{"formula": "Al4PAs3", "sg": "Amm2", "xc": "MACE-MPA-0 (machine-learned potential)", "remark": "without LO-TO splitting", "highest optical phonon frequency at Γ [cm^-1]": 378}
{"formula": "Mg4Se3S", "sg": "Pm-3m", "case": "+2.4% shear strain between [001] and [110]", "xc": "DFT-PBE", "remark": "without LO-TO splitting", "highest optical phonon frequency at Γ [cm^-1]": 229}
{"formula": "zinc-blende InSb", "case": "uniaxial strain ε = -2% along [001]", "xc": "optB88-vdW", "remark": "without LO-TO splitting", "highest optical phonon frequency at Γ [cm^-1]": 171, "measured": "unstrained InSb (zincblende, F-43m): highest zone-centre phonon 179.6 cm⁻¹ (300 K, polarized micro-Raman)"}
{"formula": "rhombohedral CdHgSeTe", "sg": "#160", "xc": "Stillinger-Weber (force field)", "remark": "without LO-TO splitting", "highest optical phonon frequency at Γ [cm^-1]": 240}
{"formula": "rhombohedral Ni2SSe", "sg": "#166", "xc": "vdW-DF", "remark": "without LO-TO splitting", "highest optical phonon frequency at Γ [cm^-1]": 256}
{"formula": "tetragonal NbZrSi2O8", "sg": "#119", "xc": "MACE-MPA-0 (machine-learned potential)", "remark": "without LO-TO splitting", "highest optical phonon frequency at Γ [cm^-1]": 960}
{"formula": "orthorhombic Cd2TiO4", "sg": "#55", "xc": "DFT-PBE", "remark": "without LO-TO splitting", "highest optical phonon frequency at Γ [cm^-1]": 621}
{"formula": "trigonal HgZnSTe", "sg": "#156", "case": "under 1.5 GPa pressure", "xc": "SevenNet-0 (machine-learned potential)", "remark": "without LO-TO splitting", "highest optical phonon frequency at Γ [cm^-1]": 259}